When TlGaS2 (I4/mcm) is calculated with LDA, the E_f is -0.66 eV/atom.
When Cr3RuCN3 (P3m1) is calculated with PBE, the density of states within about 0.2 eV of the Fermi energy is 0.698 states/eV per atom.
We ran r2SCAN+rVV10 on AlBN2 (Cm) (remark: doubtful: it includes the strain energy of another functional's geometry) and found that its E_f is -0.96 eV/atom.
We ran LDA on ordered TiGa0.5Al0.5 (Pmm2) (-1.5% uniaxial deformation along [100]) and found that its volume per atom is 14.9 Å3/atom.
We ran rev-vdW-DF2 on HgZnSeTe (P3m1) (-1.5% biaxial strain in the (11-20) plane) and found that its lowest zone-center optical phonon frequency (negative if imaginary) is 32.15 cm-1.
When Hf3VO8 (Amm2) is calculated with LDA, the net magnetic moment μ is 0.08 Bohr magnetons per atom.
When Te (Pm-3m) (under biaxial strain of -0.75% in the (110) plane) is calculated with PBE, the volume per atom is 32.5 Å3/atom. Measurements on unstrained Te (P3121) find a volume of 33.94 Å³/atom (diffraction).
When a free-standing 2D crystal of ordered ZrS1.5Se0.5 is calculated with r2SCAN, the theoretical energy band gap is 1.22 eV.
We ran r2SCAN on InGaS3 (R32) and found that its elastic Debye temperature θ_D is 312.0 K.
When ZrTa3C4 (C2/m) (under biaxial strain of +1% in the (001) plane) is calculated with PBEsol, the density of states within about 0.4 eV of the Fermi energy is 0.295 states/eV per atom, the E_strain is 4.823 meV/atom and the mean in-plane stress (negative in compression) is 6.797 GPa.
We ran PBEsol on Mg5HgSTe5 (Cm) and found that its volume per atom is 31.5 Å3/atom.
When LaScO3 (P3m1) is calculated with r2SCAN, the CBM effective mass is 1.03 m_0.
When CuGe2TiO5 (P3m1) is calculated with PBE (remark: doubtful), the density of states within about 0.2 eV of the Fermi energy is 0.209 states/eV per atom.
When Li6CaCl8 (Fm-3m) is calculated with MACE-MPA-0 (machine-learned potential), the modulus of rigidity (Hill average) is 17.74 GPa, the E_VRH is 44.50 GPa, the elastic tensor component C11 is 46.88 GPa, the elastic tensor component C12 is 21.83 GPa, the elastic tensor component C44 is 22.40 GPa and the polycrystalline Poisson's ratio ν (Hill average) is 0.254.
When LuHg (Pm-3m) (on the lattice of LuAu) is calculated with r2SCAN, the density of states within about 0.2 eV of the Fermi energy is 0.565 states/eV per atom and the avg. Fermi velocity v_F is 6.119 10⁵ m/s.
When TaSn2S6 (P-3m1) is calculated with rVV10, the lattice parameter a is 3.630 Å, the c is 17.64 Å, the mass per unit volume is 5.038 g/cm^3 and the avg. NN distance r_NN is 2.576 Å.
When ilmenite-type LiAsO3 is calculated with PBEsol (remark: doubtful), the hole effective mass (harmonic mean over directions) is 3.089 m_0.
When ordered In0.5Al0.5 (R-3m) (pressure: 2 GPa) is calculated with PBEsol, the theoretical energy band gap is 0.00 eV.
We ran PET-OMat-S+D3(BJ) (machine-learned potential) on ordered GaSe0.75S0.25 (R3m) and found that its volume per atom is 23.7 Å3/atom.
We ran rev-vdW-DF2 on VSiC2 (P63mc) (pressure: 5 GPa) and found that its theoretical energy band gap is 0.00 eV.
We ran PBE on Ag4PdAuSn2 (Pm) and found that its volume per atom is 19.1 Å3/atom.
When Ir5B4 (P63/mmc) (under biaxial strain of +2% in the (0001) plane) is calculated with PET-OMAD-S (machine-learned potential), the E_strain is 7.421 meV/atom and the mean in-plane stress (negative in compression) is 5.856 GPa.
When SiO2 (I41/amd) is calculated with LDA, the ε_s is 8.9. Experiment gives SiO2 (amorphous) a static permittivity of 3.9 (298 K).
When KAgWCl6 (F-43m) is calculated with r2SCAN, the density of states within about 0.2 eV of the Fermi energy is 0.858 states/eV per atom.